Simulation summary

ordered In0.5Ga0.5P (P3m1, No. 156), (0001) plane strained biaxially by -1.5%; AM05; mean electron effective mass: 0.09 electron masses [measured: In0.5Ga0.5P (alloy, F-43m): electron mass = 0.092 m_e (film, optically detected cyclotron resonance)]
Sc3YN2 (P6_3/mmc, No. 194), (0001) plane strained biaxially by +1.2%; r2SCAN; density of states within about 0.4 eV of the Fermi level: 0.751 states/eV per atom; energy relative to the unstrained cell: 3.962 meV/atom; mean in-plane stress, positive in tension: 3.071 GPa
SnSi6CGe6 (Cm, No. 8); PET-OMAD-S (machine-learned potential); shear modulus (Hill average): 44.42 GPa; Young's modulus (Hill average): 112.3 GPa; Poisson's ratio (Hill average): 0.264; Vickers hardness (empirical estimate): 6.708 GPa; longitudinal speed of sound in a polycrystal: 5.628 km/s; transverse speed of sound in a polycrystal: 3.188 km/s
wurtz-kesterite copper zinc silicon sulfide; PET-OMat-S (machine-learned potential); volume: 18.4 Å³ per atom [measured: Cu2ZnSiS4 (Pmn21): volume = 18.26 Å³/atom (296 K, diffraction)]
BaSrScTiO6 (F-43m, No. 216); r2SCAN+rVV10; formation energy: -3.33 eV per atom
Mg3PtAg2 (P4/mmm, No. 123); r2SCAN; reflectance at 589 nm: 73.41 %; refractive index at 589 nm: 1.333; extinction coefficient at 589 nm: 3.823; refractive index at 193 nm: 0.819; extinction coefficient at 193 nm: 1.387
ScInSe2 (R3m, No. 160); PBEsol; density of states within about 0.2 eV of the Fermi level: 0.080 states/eV per atom
ScS (P63/mmc); PBEsol; elastic constant C13: 81.71 GPa; elastic constant C33: 209.8 GPa; elastic constant C44: 93.77 GPa; Poisson's ratio (Hill average): 0.238; longitudinal speed of sound in a polycrystal: 7.415 km/s; transverse speed of sound in a polycrystal: 4.347 km/s